Calculated properties

DFT (PBE) predicts that Ga3P2Sb [I-4m2, #119] has a C33 of 103.0 GPa, a C44 of 48.52 GPa, a polycrystalline Poisson's ratio ν (Hill average) of 0.244, a Vickers hardness (empirical model) of 6.052 GPa, a polycrystalline P-wave velocity of 5.105 km/s and a transverse acoustic velocity vT in polycrystalline form of 2.970 km/s. DFT (PBE) predicts that KBa4Bi3O [I4/mcm, #140] (on the lattice of KBa4Sb3O) has a C33 of 48.27 GPa, a C44 of 19.12 GPa, a polycrystalline Poisson's ratio ν (Hill average) of 0.249, a polycrystalline P-wave velocity of 2.906 km/s, a transverse acoustic velocity vT in polycrystalline form of 1.680 km/s and a Debye characteristic temperature from elastic data of 166.5 K. optB86b-vdW gives Sc2AlN3 [P-3m1] a C33 of 478.1 GPa, a C44 of 145.5 GPa, a polycrystalline Poisson's ratio ν (Hill average) of 0.215, a polycrystalline P-wave velocity of 10.04 km/s, a transverse acoustic velocity vT in polycrystalline form of 6.043 km/s and a Debye characteristic temperature from elastic data of 912.8 K. DFT (PBE) predicts that rhombohedral germanium monoselenide has a C33 of 35.09 GPa, a C44 of 27.47 GPa, a polycrystalline Poisson's ratio ν (Hill average) of 0.222, a polycrystalline P-wave velocity of 3.614 km/s, a transverse acoustic velocity vT in polycrystalline form of 2.161 km/s and a Debye characteristic temperature from elastic data of 247.5 K. DFT-LDA gives ScAlN2 [P4/mmm] a C33 of 434.3 GPa and a C44 of 207.6 GPa. DFT (PBEsol) predicts that ordered CdSe0.5S0.5 [P-4m2, #115] has a C33 of 68.54 GPa, a C44 of 23.49 GPa, a polycrystalline Poisson's ratio ν (Hill average) of 0.369, a polycrystalline P-wave velocity of 3.853 km/s, a transverse acoustic velocity vT in polycrystalline form of 1.756 km/s and a Debye characteristic temperature from elastic data of 197.8 K. DFT (PBE) predicts that SnSi5 [P31m, #157] has a C33 of 177.3 GPa and a C44 of 40.43 GPa. DFT (PBE) predicts that Cs2PdC2 [P-3m1, #164] has a C33 of 189.8 GPa, a C44 of 4.06 GPa and a polycrystalline Poisson's ratio ν (Hill average) of 0.322. DFT (PBE) gives ordered Sc0.5Ga0.5N [P3m1, #156] (on the lattice of ScAlN2) a C33 of 209.4 GPa and a C44 of 50.96 GPa. DFT-LDA predicts that β-indium monoselenide [P63/mmc, #194] has a C33 of 36.68 GPa and a C44 of 7.99 GPa. r2SCAN meta-GGA gives wurtzite cadmium selenide [P63mc, #186] a C33 of 82.35 GPa, a C44 of 12.93 GPa, a polycrystalline Poisson's ratio ν (Hill average) of 0.368, a polycrystalline P-wave velocity of 3.616 km/s, a transverse acoustic velocity vT in polycrystalline form of 1.651 km/s and a Debye characteristic temperature from elastic data of 180.3 K. As measured, CdSe (P63mc) has a C33 of 83.66 GPa (hexagonal, class 6mm), a C44 of 13.2 GPa (at room temperature, on a single crystal), a Poisson's ratio of 0.37, a longitudinal speed of sound of 3.57 km/s (single crystal, low temperature, resonant Brillouin scattering), a transverse speed of sound of 1.54 km/s (single crystal, 300 K, piezoelectrically active shear mode) and a Debye temperature of 181 K. r2SCAN meta-GGA predicts that NbPb2 [P6222, #180] has a C33 of 227.1 GPa, a C44 of 43.94 GPa, a polycrystalline Poisson's ratio ν (Hill average) of 0.274, a polycrystalline P-wave velocity of 3.641 km/s, a transverse acoustic velocity vT in polycrystalline form of 2.030 km/s and a Debye characteristic temperature from elastic data of 236.1 K.